| compound | space group | system | theory | result | lab value |
|---|---|---|---|---|---|
| ordered Ge₁.₅Si₁.₅N₄ | R3 | Bi_{Si}, site fraction 1/6 | mBJ | net spin moment of the cell 1 μB; largest spin moment on one atom 0.257 μB | - |
| NbW3Se2S2Te4 | Pm | - | optB88-vdW | energy of formation -0.46 eV/atom | - |
| PtPdSi₂ (010) surface | Pmc2₁ | 18.2 Å thick | PBEsol | density of states within about 0.2 eV of the Fermi level 0.416 states/eV per atom | - |
| Ni3RuSi8 | Pm-3m | - | optB88-vdW | energy of mixing from NiSi2 and RuSi2 in the Fm-3m structure -54.72 meV/atom | - |
| In₂GaAsSb₂ (010) surface | Imm2 | 20.2 Å thick | HSE06 | electron affinity 4.54 eV | - |
| BAlN₂ | P3m1 | - | r2SCAN | calculated band gap 4.88 eV | - |
| Ge₃SSeTe | P3m1 | neutral v_{S}, 24-site supercell, all Δμ = 0 relative to the elemental phases | PET-OMAD-S (machine-learned potential) | defect formation energy 2.05 eV | - |
| LiAgF2 | I-42d | (110) surface, 3.7 Å film | PBE | ionization energy 6.39 eV | - |
| ZnGa₂O₄ | I4₁/amd | In_{Zn}, site fraction 1/4 | r2SCAN | calculated widest gap near the Fermi level 2.507 eV; calculated gap between filled and empty levels 0.000 eV | - |
| Na2MnCl4 | Pbam | - | HSE06 | calculated widest gap near the Fermi level 4.915 eV; calculated gap between filled and empty levels 4.915 eV; largest spin moment on one atom 4.449 μB | - |
| Ni (111) surface | Fm3̄m | 10.0 Å thick | PBEsol | mean distance to the nearest neighbour 2.431 Å; distance between the film's outermost nuclei 7.938 Å; shortest distance between two atoms 2.427 Å | - |
| AlGa₅N₆ | P31m | - | PBE0@PBE | calculated band gap 4.00 eV | - |
| HfSSe | P2₁/m | two-dimensional structure, thickness 1 layer | WC | calculated smallest direct gap 0.782 eV | - |
| CaCH₂O₃Cl | C2/m | - | MACE-MPA-0 (machine-learned potential) | volume 12.5 Å³/atom | volume = 11.88 Å³/atom (diffraction) |
| GeSb₂Se₂Te₂ | R3m | neutral v_{Te} (3-fold site), 28 atoms per supercell | rVV10 | mean outward shift of the defect site's first shell of neighbours -0.097 Å; largest shift of a host atom 0.230 Å | - |
| Mo2SSe3 | P-3m1 | - | optB88-vdW | calculated widest gap near the Fermi level 0.449 eV; calculated gap between filled and empty levels 0.449 eV | - |